{"formula": "tetragonal AlAg4Mg3", "sg": "No. 139", "case": "same cell size and shape as Mg3Pd4Al", "xc": "HSE06", "N(E) within ~0.2 eV of EF [states/eV per atom]": 0.189}
{"formula": "tetragonal BiAgSr2", "sg": "No. 123", "case": "initialized in form 2 of P4/mmm", "xc": "HSE06", "remark": "doubtful: it includes the strain energy of another functional's geometry", "energy relative to the P4/mmm (form 1) phase [meV atom⁻¹]": -71.99}
{"formula": "rhombohedral SnLu2Se", "sg": "No. 166", "xc": "r2SCAN-L", "cell volume per atom [Å3/atom]": 26}
{"formula": "monoclinic YScSe3", "sg": "No. 11", "xc": "r²SCAN", "harmonic average of the effective mass of holes over crystal directions [mₑ]": 0.568, "isotropic shear modulus μ (Hill approximation) [GPa]": 22.82, "E_VRH [GPa]": 57.27, "Poisson's ratio (Hill)": 0.255, "longitudinal wave velocity of the polycrystalline aggregate [km/s]": 3.896}
{"formula": "cubic Co4MoNb", "sg": "No. 216", "xc": "MACE-MPA-0 (machine-learned potential)", "remark": "without LO-TO splitting", "highest-frequency Γ mode without LO–TO splitting [cm⁻¹]": 292}
{"formula": "cubic AlPtTa6", "sg": "No. 200", "case": "same cell size and shape as V6PtAl", "xc": "r2SCAN+rVV10", "N(E) within ~0.2 eV of EF [states/eV per atom]": 1.050}
{"formula": "rhombohedral Ta2BSe2", "sg": "No. 166", "xc": "optB88-vdW", "remark": "doubtful: it includes the strain energy of another functional's geometry", "enthalpy of formation [eV atom⁻¹]": -0.8}
{"formula": "tetragonal Pb4CdSe5", "sg": "No. 139", "case": "+1% isotropic strain within the (110) plane", "xc": "HSE06", "calculated band gap [eV]": 0.9}
{"formula": "tetragonal Rh2NpGe2", "sg": "No. 139", "case": "+1.5% (110) biaxial strain, out-of-plane dimension fixed", "xc": "HSE06", "N(E) within ~0.2 eV of EF [states/eV per atom]": 0.332, "degree of spin polarisation around EF [%]": 6.23, "maximum site-projected spin moment [Bohr magnetons]": 3.831}
{"formula": "Ca2ScBiO6", "sg": "R-3", "xc": "HSE06+BSE", "Eb^exc of the direct-exciton ground state [eV]": 0.885, "BSE refractive index at 589 nm": 2.188}
{"formula": "orthorhombic NiPtCo2", "sg": "No. 38", "xc": "PBEsol", "first-shell Ni bond distance (max.) [Å]": 2.653}
{"formula": "ZrTe", "sg": "P-6m2", "experiment": "volume = 23.68 Å³/atom (diffraction)", "xc": "PET-MAD-S 1.6 (machine-learned potential)", "cell volume per atom [Å3/atom]": 24}
{"formula": "tetragonal GaZnCuIr", "sg": "No. 119", "case": "-1.2% isotropic strain within the (001) plane", "xc": "PBEsol", "N(E) within ~0.2 eV of EF [states/eV per atom]": 0.314, "Fermi velocity averaged over the Fermi surface [10⁵ m/s]": 6.925, "E_strained − E_unstrained [meV atom⁻¹]": 2.092, "average in-plane normal stress (+ tensile, − compressive) [GPa]": -2.338}
{"formula": "Ti3AuIn2", "sg": "P4/mmm", "case": "on the lattice of Sc3AuIn2", "xc": "r2SCAN+SOC", "magnetic moment per atom [μB/atom]": 0.7}
{"formula": "Al6BP7", "sg": "R3m", "xc": "PET-OMat-S (machine-learned potential)", "enthalpy of formation [eV atom⁻¹]": -0.5}
{"formula": "hexagonal SnMg7", "sg": "No. 187", "xc": "SCAN", "remark": "doubtful", "N(E) within ~0.2 eV of EF [states/eV per atom]": 0.452}